Computed values

At the r2SCAN level, a Sn_Mg center in chalcopyrite magnesium silicon phosphide [#122] (1 in every 10 substituted) shows a lattice constant a of 5.790 Å, a lattice constant c of 10.06 Å, a mean distance from the doped site to its 4 nearest neighbours of 2.746 Å and a change in volume per atom of 1.089 %. At the r2SCAN+D3(BJ) level, ordered Ga0.75Al0.25BN2 [#6] shows a lattice constant a of 4.448 Å, a lattice constant b of 2.707 Å, a lattice constant c of 11.55 Å and a β of the conventional cell of 96.48 °. According to r2SCAN+D3(BJ), a Sb_S center (site 3 of 5) in ordered SnS1.25Se0.25Te0.5 [#6] (1 in every 10 substituted) has a lattice constant a of 6.565 Å, a lattice constant b of 3.794 Å, a lattice constant c of 12.65 Å, a mean distance from the doped site to its 3 nearest neighbours of 2.841 Å and a change in volume per atom of 2.352 %. At the r2SCAN+D3(BJ) level, O2I [#14] shows a lattice constant a of 7.739 Å, a lattice constant b of 6.711 Å and a lattice constant c of 8.316 Å. Measurements on it find a = 8.483, b = 6.696, c = 8.33 Å (diffraction, on the paper's own axes). According to r2SCAN, N substituting for S (site 1 of 2) in La4PtSeS2 [P2/m] (1 in 8) has a lattice constant a of 7.357 Å, a lattice constant b of 4.142 Å, a lattice constant c of 7.428 Å, a mean distance from the doped site to its 6 nearest neighbours of 2.726 Å and a change in volume per atom of -1.843 %. According to r2SCAN, YPd2Sb [P63/mmc] has a lattice constant a of 4.530 Å and a lattice constant c of 9.096 Å. According to r2SCAN, Cu3PSe4 (copper selenophosphate) [#215] has a lattice constant a of 5.476 Å. According to HSE06, LuCaNaH6 [#174] has a lattice constant a of 5.767 Å and a lattice constant c of 3.401 Å.